First-principles data

Task: estimate the r2SCAN result for AcAsOSe2 in P2_1/m, monoclinic.
Answer: magnetic moment 0.00 μB per atom

Task: estimate the r2SCAN result for Y5FeSb3 in P6_3/mcm, hexagonal.
Answer: magnetic moment 0.01 μB per atom

Q: What does r2SCAN+rVV10 give for ThCl2F2 in Immm?
A: The magnetic moment is 0.00 μB per atom.

Q: What does r2SCAN+U give for FeOsO4 in P2_12_12, orthorhombic?
A: The lead of parallel spins over the best other order is -168 meV per magnetic atom.

Task: estimate the PBE result for Ir2Pt6B in I4/mmm, tetragonal.
Answer: density 19.68 g/cm³, energy above competing phases 139 meV/atom, cohesive energy 5.96 eV/atom and states at Fermi level 1.47 per eV per atom

Q: What does HSE06 give for TiGe2O6 in C2, monoclinic?
A: The formation energy is -2.17 eV per atom.

Task: estimate the r2SCAN+rVV10 result for Ca2Ge2ICl5 in P3m1.
Answer: density 3.04 g/cm³, energy above competing phases 49 meV/atom and cohesive energy 3.88 eV/atom

Task: estimate the HSE06 result for alpha-Hg2MoO4.
Answer: theoretical least direct gap 2.77 eV

Q: What does r2SCANh give for Y2TiWO8 in I-4?
A: The theoretical band gap is 4.34 eV.

Q: What does r2SCAN give for GdMg2P2 in P-3m1, trigonal?
A: The density is 4.28 g/cm³, the energy above competing phases is 49 meV/atom, the cohesive energy is 3.92 eV/atom and the states at Fermi level is 0.30 per eV per atom.

Q: What does r2SCAN+U+rVV10 give for CrI2 in Pnnm?
A: The magnetic moment is 1.33 μB per atom.

Task: estimate the a Pourbaix diagram (r2SCAN, with tabulated energies of ions and oxides) result for DyPt2Si in Pnma, orthorhombic (pH: 7).
Answer: driving force to decompose in water at pH 7 and 1.23 V 3.95 eV per atom, share of its atoms other than O and H that dissolve or leave as gas at pH 7 and 1.23 V 25 % and volume of the solids with oxygen that it turns into at pH 7 and 1.23 V, over its own 1.4